Computed values

DFT-r2SCAN run on Ti3MoIr [Cmcm] finished: calculated E_gap = 0.00 eV
DFT-HSE06 run on KY2CuS4 [Cmcm] finished: calculated E_gap = 1.90 eV
DFT-HSE06 run on La11YIn20O48 [F222] finished: calculated E_gap = 3.67 eV
DFT-HSE06 run on Ga2SiS [I-42d] finished: calculated E_gap = 2.12 eV
DFT-r2SCAN run on RhPd3 [I4/mmm] finished: calculated E_gap = 0.00 eV
GW (G0W0@r2SCAN) run on monoclinic gallium monotelluride [C2/m], start: r²SCAN finished: calculated E_gap = 1.94 eV [measured: band gap = 1.66 eV (298 K)]
DFT-HSE06 run on NaCl-type strontium monosulfide finished: calculated E_gap = 3.47 eV [measured: band gap = 4.1 eV]
DFT-HSE06 run on HgS2O7 [P21/c] finished: calculated E_gap = 4.62 eV
DFT-HSE06 run on Ba6ZnHf(BO3)6 [R-3] finished: calculated E_gap = 6.15 eV
DFT-HSE06 run on HoGaO3 [Pnma] (remark: 4f levels left out) finished: calculated E_gap = 5.81 eV
DD-RSH-CAM with spin-orbit coupling run on t-lanthanum orthovanadate finished: calculated E_gap = 6.21 eV [measured: LaVO4 (monoclinic monazite, P21/c): band gap = 3.4 eV (powder, 300 K, diffuse reflectance)]
DFT-HSE06 run on MnSc2O4 [Fd-3m] finished: calculated E_gap = 4.39 eV